DFT results

trigonal GaAlAsSb (P3m1) by HSE06@PBE => theoretical electronic band gap 0.89 eV
orthorhombic Pb2SnTiO6 (Pmm2), +4.5% shear deformation between [100] and [001] by PBE => E_strain 2.259 meV per atom, shear stress τ 1.151 GPa
tetragonal PbCaSn2O6 (P4/mmm) by SevenNet-l3i5 (machine-learned potential) (remark: without LO-TO splitting) => ω_max(Γ) 746 cm-1
rhombohedral GaBN2 (R3m), 20 GPa by MS2 => electron band mass 0.43 mₑ
monoclinic Sn6SSe3Te2 (C2/m), (001) biaxial strain, ε = +1.2% by r2SCAN => E_strain 2.032 meV per atom, mean in-plane stress (negative in compression) 0.972 GPa
SbB2N3 (Cm) by LDA (remark: doubtful: it relaxed to a cell whose proportions differ from the given one's by over 8%) => theoretical direct gap E_g,dir 0.195 eV
tetragonal scandium niobate (ScNbO4) (P-4m2) by RPBE => volume per atom 11.1 Å³/atom
rhombohedral ordered Ge0.25Si0.75 (R3m) by r2SCAN => volume per atom 20.7 Å³/atom
orthorhombic GeSi2O6 (C222), +3% [010] uniaxial strain, lateral dimensions fixed by revPBE => theoretical direct gap E_g,dir 4.624 eV
BiInSb4Te9, 2D form, biaxially strained in plane by -1.6% by PBE (remark: doubtful: the k-points may have missed a band edge, or a crossing of bands) => ionisation energy 4.69 eV
tetragonal aluminum tantalate (AlTaO4) (I41md) by PBEsol => ε_s 29.8
tetragonal KScAg4O4 (I-4m2) by SevenNet-l3i5 (machine-learned potential) => formation enthalpy -0.92 eV atom⁻¹
face-centered cubic iridium by LDA => DOS within ~0.2 eV of E_F 0.896 states/eV per atom, average electron speed at the Fermi level 8.069 10⁵ m/s, Hill shear modulus 252.4 GPa, aggregate Young's modulus Y (VRH) 627.0 GPa, c11 672.3 GPa, c12 271.4 GPa [observed: shear modulus 210 GPa (fcc, 298 K, annealed), Young's modulus 524 GPa (bulk value), C11 599.47 GPa (single crystal, 298 K), C12 242 GPa (single crystal, 300 K)]
tetragonal Ta3Al5 (P4/mmm) by PET-OMAD-S (machine-learned potential) (remark: without LO-TO splitting) => ω_max(Γ) 323 cm-1
K2Li8TaNbO10 (P1), -0.8% biaxial strain in the (010) plane by LDA => maximum first-shell Ta–neighbour separation r_max 2.264 Å, strain component in the direction normal to (010) 0.532 %
rhombohedral Ga2PBr (R3m), fixed Ga2PCl cell by rSCAN => theoretical direct gap E_g,dir 1.533 eV
B2 CuZr by revPBE => formation enthalpy -0.09 eV atom⁻¹
HfTiN2 (P4/mmm) by LAK => DOS within ~0.2 eV of E_F 0.419 states/eV per atom, average electron speed at the Fermi level 7.240 10⁵ m/s
orthorhombic IrCo7Si4 (Pmm2) by PET-OMat-S (machine-learned potential) => formation enthalpy -0.38 eV atom⁻¹
bcc iron (Im-3m) by PBE => cell parameter a 2.831 Å, calculated density 8.170 g/cc, mean nearest-neighbour distance 2.452 Å [observed: a = 2.866 Å (bcc, bulk), density 7870 kg/m³ (at STP)]
tetragonal Pb2TiHfO6 (P4/mmm) by PBEsol => theoretical electronic band gap 1.61 eV
monoclinic MgCoO2 (Cm), (100) biaxial strain, ε = -0.5% by MACE-MPA-0 (machine-learned potential) => E_strain 0.360 meV per atom, mean in-plane stress (negative in compression) -0.934 GPa
cubic Mg2CeLa (Fm-3m) by PBEsol => cell parameter a 7.697 Å, calculated density 4.772 g/cc, mean nearest-neighbour distance 3.333 Å, shortest Mg nearest-neighbour distance 3.333 Å, maximum first-shell Mg–neighbour separation r_max 3.333 Å
eskolaite (chromia) by rigid-ion Morse (force field) => volume per atom 9.8 Å³/atom [observed: volume 9.65 Å³/atom (diffraction)]
hexagonal LaCrGe3 (P63/mmc), (0001) biaxial strain, ε = -2% by PBEsol => strain component in the direction normal to (0001) 1.099 %
cubic TiPb2TaO6 (Fm-3m) by SevenNet-0 (machine-learned potential) => Hill shear modulus 72.79 GPa, aggregate Young's modulus Y (VRH) 191.8 GPa, c11 293.3 GPa, c12 116.3 GPa, c44 63.86 GPa, ν_H 0.318
monoclinic MgCd2CoO4 (Cm), -1.5% [001] uniaxial strain by MACE-MPA-0 (machine-learned potential) => volume per atom 14.5 Å³/atom
Be2YN2Cl (P-6m2) by PBE (remark: doubtful) => direction-averaged hole mass m_h (harmonic mean) 1.224 mₑ
monoclinic Cs2NaVO4 (P21/m) by PBE+U => net spin moment 0.00 μB/atom
orthorhombic FeCoNi2B2 (Fmm2), +2.25% shear deformation between [100] and [010] by LDA => theoretical electronic band gap 0.00 eV
orthorhombic KScHf2O6 (Amm2) by r2SCAN+rVV10 (remark: doubtful) => electron band mass 2.24 mₑ
triclinic HfGeSi2N4O2 (P1) by PBE => cell parameter a 5.181 Å, b lattice parameter 5.527 Å, unit-cell parameter c 5.530 Å, calculated density 4.708 g/cc, mean nearest-neighbour distance 1.742 Å